orthorhombic Mg2MnO3 in Immm, substitutional Au impurity at the Mn site (AuMn), sublattice concentration 1/6 / DFT-PBEsol (remark: doubtful: it relaxed to a cell whose proportions differ from the given one's by over 8%) / total magnetization of the cell 4 μB / largest atomic spin magnetic moment 4.172 μB
Ba3Ru2O7 in I4/mmm, Cl substituting for O (site 2 of 3), 14.3% Cl / r²SCAN+D3(BJ) / electronic density of states near the Fermi level (within about 0.4 eV) 0.341 states/eV per atom / spin polarisation in the vicinity of the Fermi level -51.72 % / total magnetization of the cell 3.253 μB / largest atomic spin magnetic moment 1.321 μB
Al5PAsSb3 in R3m, (11-20) surface, 8.4 Å film / hybrid DFT (HSE06) / average nearest-neighbor distance ⟨d_NN⟩ 2.496 angstrom / geometric slab thickness excluding atomic radii 7.208 angstrom / minimum nearest-neighbour distance 2.319 angstrom
La2Rh2In3 in C2/m, Ga substituting for In (next to 2 In, 6 La and 4 Rh), 8.33% Ga / HISS / electronic density of states near the Fermi level (within about 0.4 eV) 0.489 states/eV per atom
triclinic ordered Cd0.2Hg0.2Zn0.6Te in P1, neutral Te self-interstitial (Te_i), 30-atom cell, chemical potentials of the pure elements / SevenNet-l3i5 (machine-learned potential) / ΔE_f 1.54 eV
tetragonal Cs2US4 in I4/mmm / DFT-PBEsol / cell length a 5.162 angstrom / lattice constant c 17.09 angstrom
AuSnSb in P213 / PET-OMat-S (machine-learned potential) / ΔE_f -0.13 eV/atom
hexagonal ordered Hf0.5Zr0.5NbN2 in P-6m2, substitutional B impurity at the N site (BN) (next to 3 Nb and 3 Zr), sublattice concentration 1/16 / BEEF-vdW / substitution energy 1.79 eV
tetragonal Ru2IrSi3 in P4/mmm, neutral Ir vacancy (VIr), simulation box of 24 atoms / hybrid DFT (HSE06) / electronic density of states near the Fermi level (within about 0.4 eV) 0.150 states/eV per atom
tetragonal ordered Cd0.75Zn0.25Te in P-4m2, substitutional Au impurity at the Cd site (AuCd) (site 1 of 2), sublattice concentration 1/12 / DFT-PBEsol / calculated largest E_g near the Fermi energy 0.503 eV / calculated energy separation between the highest filled and lowest empty states 0.000 eV
Sc2SnN, (11-20) film, thickness: approx. 10 Å, indexing: ordered cell, substitution: Y for outermost Sc / vdW-DF3-opt2 / electronic density of states near the Fermi level (within about 0.2 eV) 0.501 states/eV per atom
hexagonal Mg2PdAl in P63/mmc, (0001) surface plane, 17.2 Å thick layer / DFT (r2SCAN) / electronic density of states near the Fermi level (within about 0.2 eV) 0.306 states/eV per atom
monoclinic SrPd2Zn in C2/m, neutral Pd on the Sr site (PdSr) (20-fold site), 36-atom cell, chemical potentials of the pure elements / rev-vdW-DF2 (remark: doubtful: it includes the strain energy of another functional's geometry) / ΔE_f 1.67 eV
tetragonal SnGe2 in I41/amd, (001) surface plane, H-capped slab of thickness 9.0 Å / DFT (LDA) / valence band maximum below the vacuum level 4.39 eV
Lu2Si2O7 in C2/m / hybrid DFT (HSE06) / calculated band gap E_g 6.52 eV [experiment: optical gap = 7.15 eV (10 K, exciton peak in synchrotron VUV luminescence excitation)]
monoclinic Y8Sb3Te4 in C2/m, substitutional P impurity at the Te site (PTe) (site 3 of 3), sublattice concentration 1/8 / r²SCAN+SOC (remark: doubtful: it includes the strain energy of another functional's geometry) / substitution energy -0.90 eV
monoclinic HfZr2S3Se3 in Cm / HSE06+D3 / D_calc 5.214 g/cc / average nearest-neighbor distance ⟨d_NN⟩ 2.581 angstrom / cell length a 13.92 angstrom / b-axis lattice constant 3.700 angstrom / lattice constant c 8.976 angstrom / conventional unit-cell parameter β 107.0 deg
tetragonal ordered Hf0.2Ti0.8N in I4/mmm / MACE-MPA-0 (machine-learned potential) / ΔE_f -1.78 eV/atom
tetragonal BaLa2S4 in I-42d, substitutional K impurity at the Ba site (KBa), sublattice concentration 1/4 / DSH (remark: doubtful: a hybrid seldom loses a moment, so this one has probably kept a false state from its start) / calculated energy separation between the highest filled and lowest empty states 0.000 eV / total magnetization of the cell 0.000 μB / largest atomic spin magnetic moment 0.056 μB
tetragonal CuRh2O4, substitutional Se impurity at the O site (SeO), sublattice concentration 1/16 / hybrid DFT (HSE06) / electronic density of states near the Fermi level (within about 0.4 eV) 0.046 states/eV per atom / spin polarisation in the vicinity of the Fermi level -46.75 % / total magnetization of the cell 4 μB / largest atomic spin magnetic moment 0.723 μB
monoclinic CuTi2Si2 in C2/m / SG4 / electronic density of states near the Fermi level (within about 0.4 eV) 0.570 states/eV per atom
monoclinic Zr3TaSe8 in C2/m, sheet, 1 layer thick / optB88-vdW / vacuum work function 5.29 eV
tetragonal La2TiIr3Si4 in P-4m2, neutral interstitial H (H_i), 30-atom cell, chemical potentials of the pure elements / rev-vdW-DF2 (remark: doubtful: it includes the strain energy of another functional's geometry) / ΔE_f 0.09 eV
tetragonal LaAgO in P4/nmm / hybrid DFT (HSE06) / calculated energy separation between the highest filled and lowest empty states 0.000 eV
monoclinic Mo3Cu4Al4 in Cm, neutral Cu vacancy (VCu) (site 1 of 4), 33-atom cell, chemical potentials of the pure elements / hybrid DFT (HSE06) (remark: doubtful: it includes the strain energy of another functional's geometry) / ΔE_f 1.61 eV
Rb2Cd2OSe2 in C2/m, (010) surface, 10.6 Å film / MS0 / valence band maximum below the vacuum level 4.68 eV
orthorhombic Nb5Co4Ru2Pt in Imm2 / HISS / calculated band gap E_g 0.00 eV
Ag2P2O7 in C2/m, neutral O vacancy (site 2 of 3), 33-atom cell, from the pure elements / MACE-MPA-0 (machine-learned potential) / ΔE_f 2.88 eV
hexagonal Zr5Pb3 in P63/mcm / hybrid DFT (HSE06) / electronic density of states near the Fermi level (within about 0.4 eV) 0.480 states/eV per atom
ZrSn4S10 in C2/m, sheet, 2 layers / EV93 / calculated band gap E_g 1.30 eV
orthorhombic SnGe11 in C222, neutral Ge vacancy (VGe) (site 5 of 5), simulation box of 24 atoms / HSEsol / electronic density of states near the Fermi level (within about 0.4 eV) 0.163 states/eV per atom
orthorhombic AgCu6 in Immm, (100) surface plane, 6.6 Å thick layer / DFT (LDA) / vacuum work function 4.41 eV